According to SevenNet-0+D3(BJ) (machine-learned potential), B1 caesium fluoride has a volume of 27.5 Å³ per atom. Measurements on it find a volume of 27.11 Å³/atom (diffraction).
According to LAK, a (010)-oriented surface of monoclinic PtPdTe4 [No. 14] (9.9 Å thick) has a work function of 4.41 eV.
According to DFT-PBEsol, monoclinic Mg2Cd4SeTe5 [No. 8] has a volume of 32.8 Å³ per atom.
At the PBE+U+D3(BJ)-ATM level, tetragonal ordered HfSn0.5Si0.5O4 [No. 119] (remark: doubtful) shows a hole mass (harmonic mean over directions) of 3.769 m_e.
According to MACE-MPA-0 (machine-learned potential), a (001)-oriented surface of α-cristobalite silicon(IV) oxide [No. 92] (8.8 Å thick) has a surface energy of 1.90 J/m². In experiments on SiO2 (phase not stated), the mean surface energy is 0.287 J/m².
At the DFT-PBE level, the (11-20) surface of InAlAsSb [R3m] (6.6 Å film) shows a surface energy of 0.52 J/m².
According to PET-OMat-S (machine-learned potential), rhombohedral Hf3NbC4 [No. 166] has a bulk modulus of 243 GPa.
At the Stillinger-Weber (force field) level, Cd4S3Se [Amm2] shows a volume of 25.5 Å³ per atom.
According to DFT-PBE, a (010)-oriented surface of monoclinic ordered AlP0.5As0.25Sb0.25 [No. 8] (10.1 Å thick) has a surface energy of 0.64 J/m².
At the revTPSS level, a (001)-oriented surface of orthorhombic ZnSn2O5 [No. 63] (15.4 Å thick) shows an ionization energy of 6.45 eV.
At the DFT-PBE level, Ba2LaNbO6 [C2/m] shows a formation energy of -3.02 eV per atom.
According to PBE+D3(BJ), monoclinic MoReS3Se [No. 6] has a lattice constant a of 5.487 Å, a lattice constant b of 3.135 Å, a lattice constant c of 12.30 Å and a β of the conventional cell of 90.54 °.
At the MACE-MPA-0 (machine-learned potential) level, rhombohedral Na6CuAgO4 [No. 148] (remark: doubtful: the cell and its end members may not have kept one structure) shows an energy of mixing from Na3CuO2 and Na3AgO2 in the R-3c structure of 2.246 meV/atom.
At the DFT (LDA) level, an atomically thin sheet of trigonal iron thiogallate (FeGa2S4) [No. 164] (1-layer) shows a work function of 4.35 eV.
At the DFT-PBEsol level, the V_Si^× defect in rhombohedral ordered Ge1.5Si1.5N4 [No. 146] (cell size N_atoms = 28) shows a mean outward shift of the defect site's first shell of neighbours of 0.152 Å and a largest shift of a host atom of 0.281 Å.
According to DFT-PBEsol, a (010)-oriented surface of monoclinic CuAl3 [No. 12] (4.2 Å thick) has a surface energy of 1.26 J/m².
At the DFT-PBEsol level, a (110) film of InSb (about 9 Å thick) shows an ionization energy of 4.56 eV.
At the DFT-PBE level, zinc telluride (ZnTe) shows a highest zone-centre vibration of the computed cell of 144.8 cm⁻¹.
At the rev-vdW-DF2 level, orthorhombic ordered Sn0.5Ge0.5S [No. 31] shows a lattice constant a of 3.850 Å, a lattice constant b of 10.92 Å and a lattice constant c of 4.331 Å.
According to DFT-PBE, the V_Al^× defect (site 2 of 2) in rhombohedral ordered In0.5AlGa0.5O3 [No. 146] (cell size N_atoms = 40) has a net spin moment of the cell of 3 μB and a largest spin moment on one atom of 0.376 μB.
At the DFT-PBE level, a (0001)-oriented surface of hexagonal copper(II) sulphide (13.5 Å thick) shows a theoretical band gap of 0.00 eV.
At the WC level, a (10-10)-oriented surface of trigonal FeCo2Si6 [No. 164] (6.5 Å thick) (remark: doubtful) shows a density of states within about 0.2 eV of the Fermi level of 0.526 states/eV per atom.
According to DFT-PBEsol, Mg2Hf2ZrTiO10 [Cm] has a theoretical band gap of 3.34 eV.
According to MACE-MPA-0 (machine-learned potential), the Pb_In defect in rhombohedral indium trifluoride (InF3) [No. 167] (1 of 8 replaced) has a substitution energy of 1.88 eV.
According to r²SCAN+D3(BJ), the V_F^× defect in strontiofluorite (strontium difluoride) (24-atom supercell, F-rich conditions) (remark: doubtful: it includes the strain energy of another functional's geometry) has a formation energy of 6.99 eV.
According to PBE+D2, trigonal ordered In0.5Ga0.5S0.25Se0.75 [No. 156] (remark: doubtful: it includes the strain energy of another functional's geometry) has a formation energy of -0.44 eV per atom.
At the DFT (r2SCAN) level, a (110)-oriented surface of CuAu-type LiBi (4.7 Å thick) shows a density of states within about 0.2 eV of the Fermi level of 0.386 states/eV per atom.
At the mBJ level, the H_O defect (site 3 of 3) in thortveitite-type indium digermanate [No. 12] (1 of 21 replaced) shows a theoretical widest gap near the Fermi level of 4.231 eV and a theoretical gap between filled and empty levels of 0.000 eV. In the lab, undoped In2Ge2O7 (C2/m) shows a band gap of 4.43 eV.
At the hybrid DFT (HSE06) level, an atomically thin sheet of TiZr2S6 shows an ionization energy of 6.65 eV.
At the PET-MAD-S 1.6+D3(BJ) (machine-learned potential) level, an atomically thin sheet of 3R-moly disulfide [No. 160] (3L) shows a cleavage energy of 0.52 J/m².
According to SevenNet-l3i5+D3(BJ) (machine-learned potential), monoclinic AgAsO2 [No. 5] has a volume of 16.2 Å³ per atom.
At the DFT (r2SCAN) level, rhombohedral ordered AlP0.2As0.8 [No. 160] shows an electron effective mass of 0.33 electron masses.